Computed values

At the MACE-MPA-0 (machine-learned potential) level, Na2TaNbO6 (space group P4/mmm) shows an atomic volume of 12.8 Å³ per atom.
At the GGA-PBEsol level, WN (space group P6_3/mmc) shows an atomic volume of 9.9 Å³ per atom. Experimentally, WN (P-6m2) has a volume of 10.23 Å³/atom (diffraction).
At the GGA-PBE level, the (100) surface of W2MoSi6 (space group Fmmm) (6.8 Å film) shows a ⟨dNN⟩ of 2.550 Å, a height difference between the highest and lowest nuclei in the film of 4.622 Å and a separation of the closest pair of atoms of 2.522 Å.
According to HSE06 hybrid DFT, a neutral Zr vacancy (site 1 of 2) in Ba4Zr3SnO12 (space group P4/mmm) (40-atom cell) has a computed largest energy gap near the Fermi level of 2.299 eV, a computed highest occupied to lowest unoccupied eigenvalue gap of 0.000 eV, a cell spin magnetic moment of 4 μB and a largest atomic spin magnetic moment of 0.636 μB.
According to GGA-PBE, the (110) surface of MgHfN2 (space group I-42d) (8.6 Å film) has an ionisation energy of 3.93 eV.
According to PW91, Ga2Al3As2Sb3 (010) (space group Cm) (film thickness 6.4 Å) has a computed minimum direct band gap of 0.488 eV.
At the r2SCAN meta-GGA level, the (110) surface of YScInN3 (space group I4mm) (4.7 Å film) shows a conduction band minimum below the vacuum level of 2.72 eV.
At the GGA-PBE level, a neutral Ti vacancy in TiCrC2 (space group R-3m) (28 atoms per supercell) shows a N(E) within ~0.4 eV of EF of 0.483 states/eV per atom.
According to HSE06 hybrid DFT, ordered In0.5Ga0.5P (11-20) (space group P3m1) (film thickness 8.1 Å) has a computed Eg of 2.39 eV. In the lab, bulk In0.5Ga0.5P (phase not stated) shows a band gap of 1.86 eV (lattice-matched to GaAs; varies with ordering).
According to r²SCAN+rVV10, Sn2S2SeTe (space group P3m1) (under -0.75% of biaxial strain in the (0001) plane (on the ordered crystal's own axes)) has a N(E) within ~0.4 eV of EF of 0.235 states/eV per atom.
According to GGA-PBEsol, neutral Y on the K site in KYOS (space group Pmm2) (32 atoms per supercell) (remark: doubtful) has a cell spin magnetic moment of 1.926 μB and a largest atomic spin magnetic moment of 0.355 μB.
According to PBE+D3(BJ), BiSbI6 (space group R3) has an incompressibility of 14 GPa.
According to HSE06 hybrid DFT, Ba2ZrTiO6 (space group Pmm2) has a computed largest energy gap near the Fermi level of 3.911 eV and a computed highest occupied to lowest unoccupied eigenvalue gap of 3.911 eV. As measured, Ba2ZrTiO6 (alloy, Pm-3m) has a band gap of 3.3 eV (diffuse reflectance).
According to GGA-PBE, orthorhombic NiSi (001) (space group Pnma) (film thickness 14.0 Å) has a work function Φ of 4.50 eV. As measured, NiSi (Pnma) has a work function of 4.7 eV.
According to r2SCAN meta-GGA, Au2As2P (space group C2/m) has an E_form of -0.04 eV atom⁻¹.
According to rev-vdW-DF2, a free-standing 2D crystal of ordered Zr0.5Ti0.5Te2 (space group P2/m) (layer count 1) has a work function Φ of 5.05 eV.
According to HSE06@PBE, M'-YTaO4 (010) (film thickness 5.4 Å) has a computed minimum direct band gap of 6.643 eV. In experiments on bulk YTaO4 (C2/c), the band gap is 5.0 eV (transmittance).
At the PBE+D3(BJ) level, a free-standing 2D crystal of ZrSeTe (space group P3m1) (5 layers thick) shows a N(E) within ~0.2 eV of EF of 0.256 states/eV per atom.
At the SevenNet-0+D3(BJ) (machine-learned potential) level, a neutral Sn vacancy in BaPbSn2O6 (space group Amm2) (30-atom cell, from the pure elements) shows a formation energy E_f of 7.31 eV.
At the PBE+D3 level, CdZn5Te6 (space group P1) shows a computed largest energy gap near the Fermi level of 0.987 eV and a computed highest occupied to lowest unoccupied eigenvalue gap of 0.987 eV.
At the GGA-PBE level, the (100) surface of WMoSi4 (space group C2/m) (3.9 Å film) shows a N(E) within ~0.2 eV of EF of 1.128 states/eV per atom.
According to GGA-PBE, a sheet of Mo3SeS5 (remark: doubtful) has an ionisation energy of 5.95 eV.
At the SCAN level, C substituting for Ge (site 2 of 7) in Sn3Si4Ge7 (space group R3m) (4.76% C) shows a computed highest occupied to lowest unoccupied eigenvalue gap of 0.023 eV.
At the r2SCAN meta-GGA level, NiCu3 (11-20) (space group R-3m) (film thickness 7.5 Å) shows a magnetic moment per atom of 0.12 μB per atom.